Q: What does PET-OMat-S (machine-learned potential) give for ordered Ga0.25Al0.75P0.25Sb0.25As0.5 (Amm2)?
A: The ΔH_f is -0.37 eV per atom.

Q: What does PBEsol+U give for VCuBr2F (P2/m) (at 2.5 GPa)?
A: The net spin moment is 0.60 μB per atom.

Q: What does SevenNet-l3i5 (machine-learned potential) give for ordered TiSi0.75Ge0.25 (P2/m) (-0.8% uniaxial strain along [001]) (remark: doubtful)?
A: The strain-induced change in total energy is 0.226 meV atom⁻¹ and the uniaxial stress σ (positive in tension) is -0.594 GPa.

Q: What does DFT-r2SCAN give for Sn3Al (P4/mmm) (on the lattice of In3Al) (remark: doubtful)?
A: The mean carrier speed at the Fermi energy is 10.75 10⁵ m/s.

Q: What does DFT-PBEsol give for ScZrCu2 (Pm)?
A: The atomic volume is 16.8 Å3/atom.

Task: estimate the DFT-PBE result for ordered Sn0.25Ge0.75O2 (Pmmm) (-3% biaxial strain in the (001) plane).
Answer: lattice parameter along the a axis 2.905 angstrom, lattice parameter b 6.266 angstrom, lattice parameter c 6.564 angstrom, calculated density 6.457 g/cc, mean nearest-neighbor separation 1.883 angstrom and distance from germanium to the closest atom in its first coordination shell 1.814 angstrom

Task: estimate the GFN1-xTB (tight binding) result for B4NPAs2 (Pmm2).
Answer: atomic volume 14.4 Å3/atom

Task: estimate the vdW-DF-C09 result for CuCo5S8 (F-43m).
Answer: atomic volume 14.4 Å3/atom

Task: estimate the PW91 result for Ti2CN (R-3m) (on the lattice of Hf2CN).
Answer: mean density of states in a window of roughly ±0.2 eV centred on E_F 0.446 states/eV per atom and mean carrier speed at the Fermi energy 4.657 10⁵ m/s

Q: What does DFT-PBE give for Sr2TiSnO6 (Fm-3m) (+2% biaxial strain in the (001) plane)?
A: The atomic volume is 13.4 Å3/atom.

Q: What does DFT-PBEsol give for Ga2InN3 (Immm)?
A: The Voigt–Reuss–Hill shear modulus is 120.4 GPa, the E_Hill is 302.2 GPa, the isotropic Poisson ratio (VRH) is 0.256, the aggregate compressional wave velocity V_P is 6.860 km/s and the aggregate shear-wave velocity V_S is 3.932 km/s.

Task: estimate the DFT-PBEsol result for ordered Ga0.5Al0.5As (P3m1) (+0.75% biaxial strain in the (0001) plane).
Answer: strain perpendicular to the (0001) plane -0.337 %

Q: What does DFT-PBEsol give for VPtSi (F-43m)?
A: The second-order elastic constant C12 is 168.2 GPa, the second-order elastic constant C44 is 73.24 GPa, the largest on-site spin moment is 1.005 μ_B, the isotropic Poisson ratio (VRH) is 0.375, the aggregate compressional wave velocity V_P is 5.189 km/s and the aggregate shear-wave velocity V_S is 2.320 km/s.

Q: What does DFT-PBEsol give for NaBiTe2 (P4/mmm)?
A: The atomic volume is 30.9 Å3/atom.

Task: estimate the DFT-PBEsol result for SrSc2HfO6 (Imm2) (+1.5% biaxial strain in the (001) plane).
Answer: longest Hf bond length in the first coordination shell 2.087 angstrom and strain perpendicular to the (001) plane -1.097 %

Q: What does DFT-PBEsol give for MnTe2 (Pa-3)?
A: The net spin moment is 1.07 μB per atom.

Task: estimate the DFT-PBEsol result for ordered GaP0.5As0.5 (P3m1) (+1.6% biaxial strain in the (0001) plane).
Answer: strain perpendicular to the (0001) plane -0.580 %

Task: estimate the DFT-r2SCAN result for Ba2CaSn3O9 (Cmmm).
Answer: effective mass of electrons 0.22 m_e

Q: What does DFT-HSE06 give for LiZnPSe4 (I-4) (on the lattice of LiZnPS4)?
A: The calculated electronic band gap is 2.14 eV.

Q: What does DFT-PBE give for LiLaMgP2 (Pmmm)?
A: The ΔH_f is -0.89 eV per atom.

Task: estimate the DFT (LDA) result for ordered Zr0.5Ti0.5N (P4/mmm).
Answer: atomic volume 10.5 Å3/atom

Q: What does PET-OMat-S (machine-learned potential) give for Fe2Ga3Al3 (P2/m) (+1.5% biaxial strain in the (001) plane, other dimensions held)?
A: The strain-induced change in total energy is 5.352 meV atom⁻¹ and the half-trace of the in-plane stress tensor (compression negative) is 3.503 GPa.

Q: What does B3LYP+D3(BJ)-ATM give for SnTi2O6 (C2) (+0.5% biaxial strain in the (001) plane)?
A: The calculated lowest direct bandgap is 5.607 eV.

Task: estimate the DFT-PBE result for RuRhCo2 (C2/m) (-1% biaxial strain in the (100) plane).
Answer: lattice parameter along the a axis 8.544 angstrom, lattice parameter b 2.597 angstrom, lattice parameter c 4.515 angstrom, calculated density 10.83 g/cc, mean nearest-neighbor separation 2.571 angstrom and distance from rhodium to the closest atom in its first coordination shell 2.587 angstrom

Q: What does DFT-HSE06 give for Pb3Sn2Se2Te3 (I4mm)?
A: The calculated electronic band gap is 0.44 eV.

Q: What does DFT-PBE give for Sc2CoZn4Pb4 (Pmm2)?
A: The calculated density is 8.870 g/cc, the mean nearest-neighbor separation is 2.829 angstrom, the lattice parameter along the a axis is 4.350 angstrom, the lattice parameter b is 4.447 angstrom, the lattice parameter c is 11.99 angstrom and the average distance from the Sc site to its first coordination shell is 3.182 angstrom.

Task: estimate the GW (G0W0@PBEsol) result for ordered CaZr0.5Ti0.5O3 (P4mm).
Answer: calculated electronic band gap 5.05 eV

Q: What does MACE-MPA-0 (machine-learned potential) give for ordered InTe0.25Se0.5S0.25 (Cm)?
A: The ΔH_f is -0.40 eV per atom.

Task: estimate the DFT-PBEsol result for Y3Ru (Pnma) (-3% biaxial strain in the (001) plane).
Answer: calculated electronic band gap 0.00 eV

Q: What does GFN1-xTB (tight binding) give for In3BP4 (P-43m)?
A: The atomic volume is 22.4 Å3/atom.

Q: What does HSE06@PBE give for AgBiS2 (R-3m) (started as R-3m)?
A: The calculated electronic band gap is 1.07 eV.
When AgBiS2 (alloy, Fm-3m) is measured, the band gap is 0.98 eV (295 K, UV-Vis-NIR absorption).

Task: estimate the DFT-r2SCAN result for ordered In0.5Al0.5N (Pna21) (+2% uniaxial strain along [010]).
Answer: atomic volume 12.8 Å3/atom